First-principles data

rocksalt LaAs (space group Fm$\bar{3}$m) by HSE06 → calculated band gap E$_{g}$ 0.00 eV
Ga$_{4}$SnGeTe$_{2}$ (space group I$\bar{4}$2m) by HSE06 → calculated band gap E$_{g}$ 0.73 eV
Mg$_{3}$HgCd$_{2}$Sb$_{12}$ (space group C2) by HSE06 → calculated band gap E$_{g}$ 0.86 eV
LaGdCuTiO6 (space group P21) by HSE06 → calculated band gap E$_{g}$ 3.35 eV
PbPt$_{3}$O$_{6}$ (space group Cmmm) by HSE06 → calculated band gap E$_{g}$ 0.26 eV
Ge3P4 (space group I-42m) by r²SCAN → calculated band gap E$_{g}$ 0.17 eV
SrBi2O6 (space group P-31m) by HSE06 → calculated band gap E$_{g}$ 2.77 eV [measured: optical gap 2.0 eV (diffuse reflectance)]
AlSi$_{2}$ON$_{3}$ (space group P6$_{3}$/m) by HSEsol → calculated band gap E$_{g}$ 4.76 eV [measured: band gap 6.2 eV (beta-sialon, ceramic)]
vacancy-ordered double perovskite Cs$_{2}$SnCl$_{6}$ by r²SCAN → calculated band gap E$_{g}$ 3.18 eV [measured: optical gap 4.4 eV (cubic vacancy-ordered perovskite, powder, optical absorption)]
Ca$_{2}$MgH$_{6}$ (space group P$\bar{3}$m1) by HSE06+D3 → calculated band gap E$_{g}$ 0.37 eV
rhombohedral NaSc2ZrO2N2 (space group R-3m) by PBEsol → calculated band gap E$_{g}$ 0.00 eV
LuYO$_{2}$(O$_{2}$) (space group Cm) by an optimally tuned hybrid with spin-orbit coupling → calculated band gap E$_{g}$ 7.11 eV
LiGa$_{7}$N$_{7}$H (space group P3m1) by HSE06 → calculated band gap E$_{g}$ 1.26 eV
NdMgSb2 (space group Pbcm) by optB86b-vdW (remark: 4f levels left out) → calculated band gap E$_{g}$ 0.00 eV
AgTe$_{7}$ (space group C2) by HSE06 → calculated band gap E$_{g}$ 0.84 eV
Li2ZnGa2O5 (space group Cmc21) by HSE06 → calculated band gap E$_{g}$ 4.09 eV